At the r2SCAN level, Li2ZrWN4 (Pmn21) shows an electron effective mass m* of 1.20 m₀. According to r2SCAN, CePu4Co3 (P4/mbm) has a ratio of absorption cross-section to particle volume for a small sphere suspended in water at wavelengths of 400 to 700 nm of 10 μm²/μm³ and a ratio of absorption cross-section to particle volume for a small sphere suspended in water at wavelengths of 700 to 1350 nm of 3.2 μm²/μm³. At the r2SCAN+rVV10 level, NdBr2F (R3m) shows a m_e* in the ab plane of 0.71 m₀ and a conduction-band effective mass along c of 2.9 m₀. According to r2SCAN, MgHf2Zr6 (P-6m2) has a plasma frequency of 3.21 eV, a Fermi velocity v_F (rms) of 3.07 ×10⁵ m/s, a product of electrical resistivity ρ and carrier mean free path λ of 16.6 ×10⁻¹⁶ Ω m², a lowest Drude plasma frequency of 1.78 eV, a largest principal plasma frequency of 3.73 eV and a ρ × λ (best axis) of 12.8 ×10⁻¹⁶ Ω m². At the r2SCAN level, Ti3V3Au2 (R32) shows a product of resistivity and electron mean free path along the least favourable axis of 80.9 ×10⁻¹⁶ Ω m². According to r2SCAN with spin–orbit coupling, trigonal CaSnS2O8 (P-3m1, No. 164) has an E_g (r2SCAN+SOC) of 3.88 eV. At the r2SCAN level, tetragonal PtPdNiTi (I-4m2, No. 119) shows an average imaginary part of the interband relative permittivity (800–2500 nm) of 26. At the r2SCAN level, monoclinic BeLiCsH4 (P21/m, No. 11) shows a calculated direct band gap of 4.84 eV. At the r2SCAN level, tetragonal VGe2 (I4/mmm, No. 139) shows a plasma frequency of 4.75 eV, a Fermi velocity v_F (rms) of 5.62 ×10⁵ m/s, a product of electrical resistivity ρ and carrier mean free path λ of 12.8 ×10⁻¹⁶ Ω m², a lowest Drude plasma frequency of 3.97 eV, a largest principal plasma frequency of 5.09 eV and a ρ × λ (best axis) of 11.6 ×10⁻¹⁶ Ω m². At the r2SCAN level, monoclinic In2O3 (C2/m, No. 12) shows a bandgap pressure coefficient α_P of 33.3 meV/GPa, a calculated slope of E_g versus the natural logarithm of volume of -4.94 eV, a calculated a_V (lowest direct gap) of -5.40 eV and a B of 148 GPa. In the lab, In2O3 (Ia-3) shows a bulk modulus of 194 GPa (powder, XRD equation of state). According to r2SCAN, monoclinic Bi2InPt2 (P21/m, No. 11) has a DOS at the Fermi level of 0.36 per eV per atom. At the r2SCAN level, tetragonal SnGa5Ag (P4/mmm, No. 123) shows an ε′(633 nm) of -36 and an Im(ε) at 633 nm of 22. According to r2SCAN, rhombohedral Ag7Mg2Ba3 (R-3m, No. 166) has a ratio of absorption cross-section to particle volume for a small sphere suspended in water at wavelengths of 400 to 700 nm of 33 μm²/μm³ and a ratio of absorption cross-section to particle volume for a small sphere suspended in water at wavelengths of 700 to 1350 nm of 4.1 μm²/μm³. According to r2SCAN+rVV10, triclinic GaS2 (P-1, No. 2) has a Bader partial charge averaged over Ga sites of 1.30 e and a Bader partial charge averaged over S sites of -0.65 e. At the r2SCAN level, hexagonal NiTiP (P-62m, No. 189) shows a 3d-projected local density of states at the Fermi level per eV per titanium atom of 1.15, a 3d-projected local density of states at the Fermi level per eV per nickel atom of 0.38 and a 3p-projected local density of states at the Fermi level per eV per phosphorus atom of 0.064. At the r2SCAN level, tetragonal Ga6NbHf (P4/mmm, No. 123) shows a plasma frequency of 3.48 eV, a Fermi velocity v_F (rms) of 6.78 ×10⁵ m/s, a product of electrical resistivity ρ and carrier mean free path λ of 28.5 ×10⁻¹⁶ Ω m², a lowest Drude plasma frequency of 3.14 eV, a largest principal plasma frequency of 3.63 eV and a ρ × λ (best axis) of 26.0 ×10⁻¹⁶ Ω m². According to r2SCAN, orthorhombic Ga3Cu4Ca2 (Cmce, No. 64) has a width of the hyperbolic region of 0.00 eV and an average imaginary part of the interband relative permittivity (800–2500 nm) of 53. At the r2SCAN level, CsCl-type ThAs shows a DOS at the Fermi level of 0.51 per eV per atom. At the r2SCAN level, orthorhombic IrMoTi3 (Cmcm, No. 63) shows a formation energy of -0.56 eV per atom. According to r2SCAN, tetragonal CuPd12Y3 (P4/mmm, No. 123) has a magnetic polarization J of 0.014 T and a spin polarization at E_F of -3 %. At the r2SCAN+rVV10 shifted to the HSE06 gap level, monoclinic C2H8NO5P (P21/c, No. 14) shows a long-wavelength limit of the optical refractive index n_∞ of 1.55, an ε_∞ of 2.41, a refractive index at 589 nm of 1.57, a birefringence in the long-wavelength limit of 0.098, an optical anisotropy Δn (589 nm) of 0.102 and a V_d of 68. At the r2SCAN level, ThCr2Si2-type SrCo2Si2 (I4/mmm) shows an ε′(633 nm) of 3.3 and an Im(ε) at 633 nm of 13. At the r2SCAN with spin–orbit coupling level, Sr2CoO4 (Cmce) shows a magnetic anisotropy constant K of 0.0043 MJ/m³, a magnetic anisotropy ΔE of 0.0025 meV per magnetic atom and a spin magnetization of 0.38 T. At the r2SCAN level, rhombohedral Sc8PSe3S3 (R-3m, No. 166) shows an average QTAIM atomic volume of Sc of 13.2 Å³, an average QTAIM atomic volume of P of 26.4 Å³, an average QTAIM atomic volume of Se of 29.6 Å³ and an average QTAIM atomic volume of S of 25.8 Å³.